- GeSiCSn in Pmm2, (010) surface, 5.6 Å film: HSE12s calculated band gap 0.00 eV
- VTi3C3 (001) surface in Cmcm, 6.5 Å film: DFT-HSE06 calculated band gap 0.00 eV
- Heusler GaCu2Sc (110) surface in Fm-3m, 6.5 Å film: HISS calculated band gap 0.00 eV
- gamma-tellurium dioxide (100) surface in P212121, 10.7 Å film: HISS calculated band gap 4.51 eV [experiment: bulk TeO2 (α, P41212): optical gap = 3.75 eV]
- Sc5Ag4Zn in P4/mmm, (101) surface, 13.2 Å film: r2SCAN+D3(BJ)-ATM calculated band gap 0.00 eV
- CaPd2In7 in I4/mmm, (100) surface, 9.2 Å film: DFT-HSE06 calculated band gap 0.00 eV
- Cu2Pd6Ge (100) surface in C2/m, 8.0 Å film: optB86b-vdW calculated band gap 0.00 eV
- ZnPt2MgSr in I-4m2: r2SCAN+SOC calculated band gap 0.00 eV
- Cd2Cu2Ba2S5 (100) surface in C2/m, 13.2 Å film: DFT-HSE06 calculated band gap 2.23 eV [experiment: bulk Cd2Cu2Ba2S5 (C2/m): band gap = 2.21 eV (UV-vis diffuse reflectance)]
- Co4Hf3Ge2Si2 in Immm: r2SCAN+rVV10 calculated band gap 0.00 eV
- Mo2TiSi6 in C222: DFT-r2SCAN calculated band gap 0.00 eV
- InLaSr (11-20) surface in P63/mmc, 11.2 Å film: DFT-PBEsol calculated band gap 0.00 eV